Simulation summary

- Cs3AlF6 (#225): DFT (PBEsol) computed energy band gap 6.5 eV
- UNCl (#129): HSE06+D3(BJ) (remark: doubtful) computed energy band gap 0.9 eV
- NbCoCu4 (#216), +3% (001) biaxial strain: BEEF-vdW computed energy band gap 0.0 eV
- V5Se4 (#87), constrained to the Ta5Se4 lattice: DFT (PBEsol) D(E) averaged from about 0.2 eV below to about 0.2 eV above EF 0.925 states/eV per atom, stiffness matrix element C11 37.14 GPa, stiffness matrix element C12 -28.66 GPa, stiffness matrix element C13 -40.75 GPa, stiffness matrix element C33 60.68 GPa, stiffness matrix element C44 51.21 GPa
- Fe2Pt (#12): MGGAC net magnetization 2.1 μB/atom
- MoZrVS6 (P3m1): hybrid DFT (HSE06) net magnetization 0.1 μB/atom
- Mg2SiO4 (P-3m1): rigid-ion Morse (force field) volume 11 A^3/atom; vs observed: Mg2SiO4 (Pnma): volume 10.37 Å³/atom (diffraction)
- LaPdIn2Si (I4mm), +1.8% shear strain between [001] and [100]: DFT (r2SCAN) average nearest-neighbor distance 2.655 Å, minimum first-shell distance around Si 2.320 Å, largest Si–ligand distance in the first coordination shell 2.320 Å